Calculated properties

* Ta5P6 [P63/mcm], +0.75% (10-10) biaxial strain: PBEsol mean atomic volume 16.5 Å³/atom
* Ta2O5 [Pmm2]: PBE directionally averaged hole effective mass (harmonic mean) 1.887 m0
* rock-salt hafnium(IV) carbide [Fm-3m], +1% (001) biaxial strain: SevenNet-0 (machine-learned potential) E_strain 4.560 meV per atom, average in-plane stress (σxx + σyy)/2 (tensile > 0) 5.670 GPa
* AlPO4 [P21]: r2SCAN+D3(BJ) calculated lowest direct bandgap 6.117 eV
* Zn3Mg4O7 [R-3m], +2.4% (0001) biaxial strain: rigid-ion Morse (force field) E_strain 11.52 meV per atom, average in-plane stress (σxx + σyy)/2 (tensile > 0) 7.920 GPa
* MoTiLi2O6 [R-3]: PBE calculated E_gap 1.76 eV
* Co2CuAl3 [C2/m]: EAM (force field) (remark: doubtful: it relaxed to a cell whose proportions differ from the given one's by over 8%) lowest Γ-point phonon frequency excluding acoustic modes (imaginary reported as negative) 87.92 cm⁻¹
* Co2Cu3 [R-3m], +1% biaxial strain in the (0001) plane: PBE mean atomic volume 11.7 Å³/atom
* ScMgSe2I [I-4m2], 1.5 GPa: HSE03 calculated lowest direct bandgap 2.541 eV
* gallium monotelluride, 2D sheet: r2SCAN VBM depth below vacuum 5.17 eV
* SiGe [P63/mmc]: RPBE bulk modulus K 63 GPa
* 4H-carborundum [P63mc], 5 GPa: MACE-MPA-0 (machine-learned potential) mean atomic volume 10.3 Å³/atom [measured: SiC (24-layer polytype, R3m) at ambient pressure: volume = 10.37 Å³/atom (diffraction)]
* Bi3SbTe6 [Pm], -1.5% biaxial strain in the (001) plane: SevenNet-0+D3(BJ) (machine-learned potential) mean atomic volume 32.6 Å³/atom
* rock-salt zirconium(III) nitride [Fm-3m], +2.4% biaxial strain parallel to (001), zero out-of-plane strain: WC calculated E_gap 0.00 eV [measured: unstrained ZrN (NaCl type, Fm-3m): band gap = 0 eV (a metal, no gap)]
* In2GaPSb2 [I-4m2], +2% uniaxial strain along [001], other dimensions held: PET-OMAD-S (machine-learned potential) lowest Γ-point phonon frequency excluding acoustic modes (imaginary reported as negative) 47.10 cm⁻¹
* LiFePO4 [Pnma], +0.5% biaxial strain in the (001) plane: PBEsol longest Li–X distance (X = first-shell neighbor) 2.210 Å, strain perpendicular to the (001) plane -0.313 %
* Cu5AgI6 [Pm], +1.5% strain applied along the [010] axis: PBE+D3+SOC directionally averaged hole effective mass (harmonic mean) 0.422 m0
* HfSnO4 [P21/c]: PW91 mean atomic volume 12.9 Å³/atom
* 2H-tungsten(IV) selenide, +1.5% (0001) biaxial strain: revPBE calculated E_gap 0.90 eV [measured: unstrained WSe2 (2H, P63/mmc): band gap = 1.2 eV (bulk, indirect)]
* SnMnIn2Te4 [I-42m], +1.6% (001) biaxial strain: rSCAN max. atomic spin moment ms 4.162 Bohr magnetons
* tin(IV) oxide [P3221]: PBE mean atomic volume 18.3 Å³/atom [measured: SnO2 (P42/mnm): volume = 11.91 Å³/atom (diffraction)]
* Sn4ZnMgO10 [Amm2], +2% (001) biaxial strain: r2SCAN longest Zn–X distance (X = first-shell neighbor) 2.386 Å, strain perpendicular to the (001) plane -1.493 %
* GaYBa2S5 [Cmc21]: PBEsol calculated lowest direct bandgap 1.557 eV
* Ge2VSbTe5 [P3m1], +1% strain applied along the [11-20] axis: rev-vdW-DF2 electronic density of states near the Fermi level (within about 0.2 eV) 0.445 states/eV per atom, near-EF spin polarization 90.19 %, max. atomic spin moment ms 2.110 Bohr magnetons, E_strain 0.486 meV per atom, uniaxial normal stress (compression negative) 0.588 GPa